Calculated properties

cubic Fe₄MoTa in F4̄3m | TASK | DOS within ~0.4 eV of EF 0.653 states/eV per atom | spin polarisation of the electronic states near the Fermi level 18.05 % | max. atomic spin moment ms 2.502 μ_B
tetragonal CuGa₂PtSr in P4/nmm, Zn substituting for Ga (ZnGa) (5-fold site), 12.5% Zn | GGA-PBEsol | DOS within ~0.4 eV of EF 0.474 states/eV per atom
ErMg₂ Laves phase | r²SCAN | DOS within ~0.4 eV of EF 1.838 states/eV per atom | spin polarisation of the electronic states near the Fermi level -53.31 % | max. atomic spin moment ms 2.720 μ_B [lab value: ordered moment = 7.6 μB (for Er, 3.7 K, neutron powder diffraction)]
monoclinic C₃N₂Zr₅ in C2/m, Mo substituting for Zr (MoZr) (site 3 of 3), 1 in 15 | DFT-LDA | DOS within ~0.4 eV of EF 0.262 states/eV per atom
Yb2CdS4 in I41/amd | HISS | DOS within ~0.4 eV of EF 0.540 states/eV per atom
U4SbPN4 in Cmmm | GGA-PBEsol | DOS within ~0.4 eV of EF 1.569 states/eV per atom | spin polarisation of the electronic states near the Fermi level 81.81 % | Γ-point frequency of the computational cell's topmost phonon branch 592.6 cm⁻¹ | max. atomic spin moment ms 1.158 μ_B | ΔE_mix vs. I4/mmm U₂SbN₂ and I4/mmm U₂PN₂ 35.01 meV/atom
monoclinic La₆PtZn₅ in C2/m, neutral Pt-on-Zn antisite (PtZn) (next to 8 La), 36-atom cell | SOGGA11 | DOS within ~0.4 eV of EF 0.819 states/eV per atom
triclinic ordered PtSe₁.₂Te₀.₈ in P1̄, P substituting for Se (PSe) (site 2 of 3), 1 in 12 | DFT-LDA | DOS within ~0.4 eV of EF 0.350 states/eV per atom
tetragonal FeGaNbNi in I4̄m2, Pt substituting for Fe (PtFe), 1 in 8 | DFT-LDA | DOS within ~0.4 eV of EF 0.762 states/eV per atom
orthorhombic Cu₃La₂PtY₂ in Pmm2 | GGA-PBEsol | DOS within ~0.4 eV of EF 0.868 states/eV per atom | arithmetic mean of the Voigt and Reuss shear moduli 20.91 GPa | aggregate Young's modulus Y (VRH) 57.09 GPa | Γ-point frequency of the computational cell's topmost phonon branch 154.6 cm⁻¹ | ΔE_mix vs. Pmm2 Y₄PtCu₃ and Pmm2 La₄PtCu₃ 13.07 meV/atom | νH 0.365
orthorhombic Au₆TiY in Pmm2, neutral Y vacancy defect (VY), 32-atom cell | HSE | DOS within ~0.4 eV of EF 0.435 states/eV per atom
tetragonal Ga₂Mg₆Sr in P4/mmm, neutral Sr vacancy defect (VSr), 36-atom cell | BEEF-vdW | DOS within ~0.4 eV of EF 0.436 states/eV per atom
monoclinic CuIr₂La₂ in C2/m, neutral Cu-on-Ir antisite (CuIr), 30-atom cell | HISS | DOS within ~0.4 eV of EF 0.458 states/eV per atom
tetragonal GeMg₂Rh₄Zr in P4/mmm, Nb substituting for Zr (NbZr), 1 in 4 | MS1 | DOS within ~0.4 eV of EF 0.305 states/eV per atom
triclinic Al₅Co₂Ir₂Pt in P1̄ | GGA-PBEsol | DOS within ~0.4 eV of EF 0.371 states/eV per atom
monoclinic Cu₂Ru₃TaTi₄ in Cm, neutral Cu-on-Ru antisite (CuRu) (site 1 of 3), 30-atom cell | HSE | DOS within ~0.4 eV of EF 0.465 states/eV per atom